Calculated properties

When ordered LiTa0.5Nb0.5O3 (space group C2) (biaxially strained by -0.75% in the (001) plane) is calculated with DFT (PBE), the hole mass (harmonic mean over directions) is 1.549 m_e, the energy relative to the unstrained cell is 1.302 meV/atom and the mean in-plane stress, positive in tension is -1.807 GPa. We ran r2SCAN+D3(BJ) on TiSO5 (space group Pnma) (shear strain of +4.5% between the [100] and [001] directions) (remark: doubtful) and found that its electron effective mass is 1.19 electron masses. We ran r2SCAN meta-GGA on a sheet of MoS2 and found that its electron affinity is 4.45 eV. When ordered Hf0.25Zr0.5Ti0.25O2 (space group Cmmm) (-3% biaxial strain in (001), no Poisson relaxation) is calculated with DFT (PBE), the static dielectric constant is 51.2. When VTi3O8 (space group P63mc) is calculated with DFT-LDA (remark: doubtful: it includes the strain energy of another functional's geometry), the energy relative to the Cmmm (form 1) structure is 106.4 meV/atom. When ordered AlP0.375As0.625 (space group Amm2) is calculated with SCAN (remark: doubtful: it includes the strain energy of another functional's geometry), the formation energy is -0.66 eV per atom. We ran r2SCAN meta-GGA on NbW2TiSi4 (space group Pmm2) (+1% axial strain in the [010] direction) and found that its longest distance from W to its first shell of neighbours is 3.105 Å and its mean transverse strain is -0.393 %. When ordered Sn0.75Si0.25 (space group P3m1) (-0.75% axial strain in the [0001] direction) is calculated with PET-OMat-S (machine-learned potential), the energy relative to the unstrained cell is 0.447 meV/atom and the uniaxial stress, positive in tension is -0.604 GPa. We ran DFT (PBE) on SrCaO2 (space group R-3m) (+1.2% uniaxial strain along [0001]) and found that its lattice constant a is 3.534 Å, its lattice constant c is 17.61 Å, its density is 4.175 g/cm³, its mean distance to the nearest neighbour is 2.491 Å, its shortest distance from Ca to its first shell of neighbours is 2.467 Å and its longest distance from Ca to its first shell of neighbours is 2.467 Å. We ran DFT (PBEsol) on FePt2Co (space group I-4m2) and found that its magnetic moment is 1.33 μB per atom. Measurements on Ti2CGe (P63/mmc) find a band gap of 0 eV (a metal, no gap). We ran DFT-LDA on Ti2CGe MAX phase (space group P63/mmc) and found that its theoretical band gap is 0.00 eV. When a sheet of Ta2PdS3Se3 (+2.4% in-plane uniaxial strain perpendicular to the shortest lattice vector) is calculated with DFT (PBEsol), the density of states within about 0.2 eV of the Fermi level is 0.132 states/eV per atom. When CoCuSn2 (space group P-3m1) is calculated with MS2, the volume is 17.1 Å³ per atom. We ran DFT (PBE) on BAlP2 (space group P-4m2) and found that its volume is 16.0 Å³ per atom. We ran PBEsol+D3(BJ) on ordered MgS0.8Se0.2 (space group I-4m2) and found that its hole mass (harmonic mean over directions) is 0.999 m_e. When Fe2LaBaO6 (space group Fm-3m) is calculated with DFT (PBEsol), the lattice constant a is 7.698 Å, the density is 7.045 g/cm³, the mean distance to the nearest neighbour is 2.084 Å, the shortest distance from La to its first shell of neighbours is 2.722 Å and the longest distance from La to its first shell of neighbours is 2.722 Å. We ran DFT-LDA on ordered In0.5Ga0.5Se0.5Te0.5 (space group P-6m2) (biaxially strained by +1% in the (0001) plane) and found that its energy relative to the unstrained cell is 1.344 meV/atom and its mean in-plane stress, positive in tension is 0.786 GPa. We ran DFT (PBEsol) on NbVC2 (space group P-6m2) (constrained to the TaNbC2 lattice) and found that its resistivity times mean free path, ρλ (in the basal plane) is 11.42 10⁻¹⁶ Ω m² and its resistivity times mean free path, ρλ (along c) is 6.087 10⁻¹⁶ Ω m². When Ru2FeV (space group Fm-3m) is calculated with DFT (PBEsol), the density of states within about 0.2 eV of the Fermi level is 0.940 states/eV per atom, the mean Fermi velocity is 3.081 10⁵ m/s, the spin polarisation near the Fermi level is -6.70 % and the largest spin moment on one atom is 2.914 μB. When a sheet of ordered W0.5Mo0.5Te2 is calculated with r2SCAN meta-GGA, the theoretical band gap is 1.13 eV. When ordered Cd0.5Zn0.5Ge2O5 (space group Amm2) (biaxially strained by -2.4% in the (001) plane) is calculated with DFT-LDA, the electron effective mass is 0.22 electron masses. Experiment gives unstrained TiNi (P21/m) a volume of 13.70 Å³/atom (diffraction). When B19′ TiNi (biaxially strained by -4.5% in the (010) plane) is calculated with rev-vdW-DF2, the volume is 13.1 Å³ per atom. We ran DFT (PBEsol) on PdSeS (space group P21/c) (-2.4% biaxial strain in the (010) plane) and found that its hole mass (harmonic mean over directions) is 0.764 m_e, its energy relative to the unstrained cell is 11.49 meV/atom and its mean in-plane stress, positive in tension is -3.646 GPa. When NbSbCl (space group P3m1) is calculated with PBE+D3(BJ), the theoretical band gap is 0.00 eV.